CoRh2O4 [Fd-3m], -1% biaxial strain in the (001) plane | r²SCAN | largest atomic spin magnetic moment 2.550 μ_B | energy difference ΔE with respect to the unstrained lattice 1.958 meV atom⁻¹ | average in-plane normal stress (+ tensile, − compressive) -2.565 GPa; vs experiment: unstrained CoRh2O4 (cubic spinel, Fd-3m): ordered moment 3.11 μB (for Co, 4 K, neutron powder diffraction)
Co1 Mn1 Nb1 [Amm2] | GGA-PBE | largest atomic spin magnetic moment 1.700 μ_B
Cu1 O6 Si2 Sn1 [C2/c] | SCAN | largest atomic spin magnetic moment 0.715 μ_B
Cd3 Fe1 Mn1 O5 [Cm] | r²SCAN | largest atomic spin magnetic moment 4.510 μ_B
Bi2 Fe1 O6 Sc1 [R3], -1% biaxial strain parallel to (0001) | PBE+U | largest atomic spin magnetic moment 4.231 μ_B
Bi2 Fe1 Se4, 2D form, +1.5% equibiaxial in-plane strain | HSE | largest atomic spin magnetic moment 3.515 μ_B
MnAl2O4 spinel [Fd-3m], -0.8% biaxial strain parallel to (001) | r²SCAN | largest atomic spin magnetic moment 4.436 μ_B | energy difference ΔE with respect to the unstrained lattice 1.107 meV atom⁻¹ | average in-plane normal stress (+ tensile, − compressive) -2.086 GPa; vs experiment: unstrained MnAl2O4 (spinel, Fd-3m): ordered moment 3.58 μB (for Mn, 4.2 K, tetrahedral site, inversion 0.042, not corrected for inversion, neutron diffraction)
B1 Cr2 La1 O6 [R32] | GGA-PBE | largest atomic spin magnetic moment 2.546 μ_B